Computed values

compound, space group, method, result, experiment
rhombohedral Mg₂AlTaO₆, R3, r2SCAN meta-GGA, calculated smallest valence-to-conduction band separation at the same k-point 5.08 eV, -
orthorhombic ordered Sn₀.₅Si₀.₅O₂, Cmcm, HSE06 hybrid DFT, calculated smallest valence-to-conduction band separation at the same k-point 3.95 eV, -
tetragonal lutetium oxysulfate (Lu₂O₂(SO₄)), I-42m, HSE06 hybrid DFT, calculated smallest valence-to-conduction band separation at the same k-point 7.13 eV, -
PbCN2, Pnma, r2SCAN meta-GGA, calculated smallest valence-to-conduction band separation at the same k-point 2.31 eV, -
Sr-åkermanite (Sr2MgSi2O7), P-421m, r2SCAN meta-GGA, calculated smallest valence-to-conduction band separation at the same k-point 5.54 eV, -
ScPS4, P-1, HSE06 hybrid DFT, calculated smallest valence-to-conduction band separation at the same k-point 2.89 eV, -
tsumgallite (gallium oxyhydroxide), -, HSE06 hybrid DFT, calculated smallest valence-to-conduction band separation at the same k-point 5.47 eV, "GaO(OH) (α, Pnma): optical gap 5.27 eV (direct allowed transition, sol-gel dip-coated film on quartz, UV-VIS absorption)"
rhombohedral NaInS₂, R-3m, HSE06 hybrid DFT, calculated smallest valence-to-conduction band separation at the same k-point 3.03 eV, -
ThNF, P4/nmm, r2SCAN+D4, calculated smallest valence-to-conduction band separation at the same k-point 3.52 eV, ThNF (R-3m): band gap 3.0 eV (approximate experimental value)
CuAu-ordered Ga₀.₅Al₀.₅As, -, HSE06+D3, calculated smallest valence-to-conduction band separation at the same k-point 2.04 eV; calculated density 4.63 g/cc; energy relative to the most stable decomposition products 5 meV atom⁻¹, -
orthorhombic CdPt₃O₆, Cmmm, r2SCAN meta-GGA, calculated smallest valence-to-conduction band separation at the same k-point 0.43 eV, -
Rb2SnOF4, P4/mmm, r2SCAN+rVV10, calculated smallest valence-to-conduction band separation at the same k-point 4.63 eV, -